Simulation summary

* SrLa2CoO6 [C2/m]: r2SCAN+U average volume per atom 14 Å³ per atom
* monoclinic Au<sub>2</sub>Si<sub>3</sub>Bi [C2/m, no. 12]: DFT-r2SCAN average volume per atom 21 Å³ per atom
* cubic Li<sub>6</sub>ScMg<sub>6</sub>AlP<sub>8</sub> [F-43m, no. 216]: r2SCANh average volume per atom 19 Å³ per atom
* orthorhombic iron cobalt boride (FeCoB) [Fmmm, no. 69]: DFT-r2SCAN average volume per atom 9 Å³ per atom
* RuScNi2Ba4O12 [R3m]: r2SCAN+U average volume per atom 13 Å³ per atom
* Ti2N2Se [P63/mmc]: DFT-r2SCAN average volume per atom 13 Å³ per atom
* tetragonal intermetallic Na<sub>4</sub>Mg<sub>4</sub>Pb<sub>3</sub> [I-4m2, no. 119]: DFT-r2SCAN average volume per atom 26 Å³ per atom
* monoclinic magnesium scandium telluride (Mg<sub>2</sub>Sc<sub>2</sub>Te<sub>5</sub>) [Cm, no. 8]: r2SCAN+rVV10 average volume per atom 29 Å³ per atom
* tetragonal sodium lithium magnesium oxide (Na<sub>2</sub>Li<sub>4</sub>Mg<sub>2</sub>O<sub>5</sub>) [P4<sub>2</sub>/mnm, no. 136]: r2SCAN+U average volume per atom 11 Å³ per atom
* cubic sodium lanthanum vanadium oxide (NaLaV<sub>2</sub>O<sub>6</sub>) [Fm-3m, no. 225]: DFT-r2SCAN average volume per atom 11 Å³ per atom
* orthorhombic lead silicide (PbSi<sub>6</sub>) [Cmmm, no. 65]: DFT-r2SCAN average volume per atom 22 Å³ per atom
* A15 trimolybdenum silicide: DFT-r2SCAN average volume per atom 15 Å³ per atom [experiment: volume 14.64 Å³/atom (diffraction)]